First-principles data

When BaSr3Cd4Bi4S2 in Amm2 (under 6 GPa pressure) is calculated with PET-OMAD-S (machine-learned potential), the cell volume per atom is 27.5 Å3/atom.
We ran DFT (r2SCAN) on Sr3Zn6Sn3PbGe2 in Fmm2 and found that its heat of formation is -0.35 eV/atom.
When Fe2ZnSi in P4/mmm (uniaxial strain ε = +3% along [001]) is calculated with DFT (LDA), the μ_orb of the most magnetic element is 0.039 μB.
We ran hybrid DFT (HSE06) on Al2SnN in P63/mmc (on the lattice of Sc2SnN) and found that its average DOS within approximately ±0.2 eV of the Fermi level is 0.374 states/eV per atom.
When SrCaSSe in R3m is calculated with B1WC, the calculated energy gap is 3.04 eV.
When IrBO3 in R-3c is calculated with DFT (PBEsol), the cell volume per atom is 9.1 Å3/atom.
When Cr4Al3 in I4/mmm (-0.8% (001) biaxial strain) is calculated with PBEsol+DMFT, the largest paramagnetic-state d-shell local moment at long times is 0.659 μB, the largest equal-time local magnetic moment of any d shell is 2.137 μB and the quasiparticle mass enhancement is 1.563.
We ran PET-OMat-S (machine-learned potential) on HfWO5 in Pm (-1% (001) biaxial strain) and found that its cell volume per atom is 13.1 Å3/atom.
When SrCu2GeS4 in I-42m (on the lattice of CaCu2GeS4) is calculated with DFT (r2SCAN), the median energy of optical excitations is 5.479 eV.
When HFeOSe in Pm ((010)-plane biaxial strain: -3%, cell clamped out of plane) is calculated with DFT (PBEsol), the average DOS within approximately ±0.2 eV of the Fermi level is 0.460 states/eV per atom, the largest local magnetic moment (spin contribution) is 2.623 μB, the strain energy is 6.742 meV/atom and the mean in-plane stress (negative in compression) is -2.913 GPa.
When LiBi3O8 in C2/m is calculated with hybrid DFT (HSE06) (remark: doubtful), the calculated direct gap Eg,dir is 0.988 eV.
We ran HSE12s on MgAg2MnO4 in P2/m (-2.25% (001) biaxial strain) and found that its net magnetization is 0.38 Bohr magnetons per atom.
We ran PET-OMat-S (machine-learned potential) on MnFe2Pt2Pd5 in P4mm and found that its heat of formation is -0.11 eV/atom.
When Sn2TiGe3Se12 in P1 is calculated with DFT (r2SCAN), the density ρ is 4.532 g cm⁻³, the mean NN distance is 2.389 Å, the lattice parameter along the a axis is 6.308 Å, the unit-cell parameter b is 9.636 Å, the lattice constant c is 9.647 Å and the Ti-site bond length averaged over the 4 nearest neighbours is 2.406 Å.
We ran PBEsol+D3(BJ) on Cs2AuSb in Cmcm (remark: doubtful: it relaxed to a cell whose proportions differ from the given one's by over 8%) and found that its cell volume per atom is 35.7 Å3/atom.
When C10H8Cl2F2N2Pt in P-1 (under 1.5 GPa pressure) is calculated with HSE06+D3(BJ), the calculated direct gap Eg,dir is 3.704 eV.
We ran BLYP on Cu2ZnZrS4 in Pmn2_1 and found that its electron band mass is 1.15 mₑ.
When NiWSe4 in P2/c (+1.5% strain along [100], no Poisson relaxation) is calculated with DFT (LDA), the average DOS within approximately ±0.4 eV of the Fermi level is 0.678 states/eV per atom.
When Ga4AsSb3 in I-42m is calculated with DFT (r2SCAN) (remark: doubtful), the calculated energy gap is 0.41 eV. Experimentally, GaAs0.25Sb0.75 (alloy, F-43m) has a band gap of 0.68 eV (polycrystal, 300 K, optical).
When GaBiSe2Te in P3m1 (+1.6% (0001) biaxial strain) is calculated with r2SCAN+D3(BJ), the cell volume per atom is 27.4 Å3/atom.
We ran optB88-vdW on C3H12AlN in R3m and found that its electron band mass is 1.80 mₑ.
When wurtzite zinc telluride in P6_3mc (uniaxial strain ε = -1% along [11-20]) is calculated with hybrid DFT (HSE06), the calculated energy gap is 2.15 eV. As measured, ZnTe (P63mc) has a band gap of 2.3 eV (nanostructure, micro-photoluminescence of single nanowires at room temperature).
When NiAu5 in C2/m is calculated with N12 (remark: doubtful: it includes the strain energy of another functional's geometry), the heat of formation is 0.04 eV/atom.
We ran DFT (r2SCAN) on Hf5Zr3N8 in P2/m (-0.75% (001) biaxial strain) and found that its average DOS within approximately ±0.4 eV of the Fermi level is 0.278 states/eV per atom, its strain energy is 2.148 meV/atom and its mean in-plane stress (negative in compression) is -3.727 GPa.
When La2Au6Si in P-3m1 is calculated with HISS, the cell volume per atom is 21.4 Å3/atom.
When MnIn12 in Im-3 is calculated with LDA (VWN), the average DOS within approximately ±0.4 eV of the Fermi level is 0.535 states/eV per atom, the spin polarisation of the electronic states near the Fermi level is -19.81 % and the largest local magnetic moment (spin contribution) is 3.685 μB.
We ran HSE06+D3 on C8H8N2Se2 in C2/c (under 3 GPa pressure) and found that its calculated energy gap is 1.51 eV.
We ran WC on PbSn2ZnTe4 in Pmm2 (under 1.5 GPa pressure) and found that its reflectance R at λ = 589 nm is 68.21 %, its extinction coefficient at 589 nm is 5.057, its real refractive index (193 nm) is 1.254 and its extinction coefficient at 193 nm is 2.039.
When Sr2ZnF6 in I4/mmm is calculated with v2-sregTM, the calculated energy gap is 4.26 eV.
We ran hybrid DFT (HSE06) on Na5NpO6 in C2/m (remark: doubtful) and found that its mh* (harmonic average over directions) is 3.241 mₑ.
We ran optPBE-vdW on Sc4SeS3 in Cmmm and found that its calculated energy gap is 0.00 eV.
When Zn8SeTe7 in R3m is calculated with MACE-MPA-0 (machine-learned potential), the heat of formation is -0.51 eV/atom.